Calculated properties

Q: What does SevenNet-l3i5 (machine-learned potential) give for CaCdSe2 (R-3m)?
A: The volume is 25.1 Å³ per atom.

Q: What does GGA-PBEsol give for HgSnBi2 (I-42d, no. 122)?
A: The volume is 37.8 Å³ per atom.

Task: estimate the optB88-vdW result for ScHfIr2 (Cmmm).
Answer: volume 17.2 Å³ per atom

Q: What does SevenNet-l3i5 (machine-learned potential) give for TaNb2IrNi2 (I4/mmm, no. 139) (remark: doubtful: it relaxed to a cell whose proportions differ from the given one's by over 8%)?
A: The volume is 15.3 Å³ per atom.

Q: What does r²SCAN give for Y2CoGe3 (Cm, no. 8)?
A: The volume is 19.1 Å³ per atom.

Task: estimate the GGA-PBEsol result for ordered Sr2Si0.5Ge0.5O4 (F222, no. 22).
Answer: volume 15.4 Å³ per atom

Q: What does MACE-MPA-0 (machine-learned potential) give for TaRhNiCu (I-4m2, no. 119)?
A: The volume is 13.7 Å³ per atom.

In the lab, LuH2 (Fm-3m) shows a volume of 10.62 Å³/atom (diffraction).
Q: What does PET-OMat-S (machine-learned potential) give for fluorite-type LuH2 (Fm-3m, no. 225)?
A: The volume is 10.5 Å³ per atom.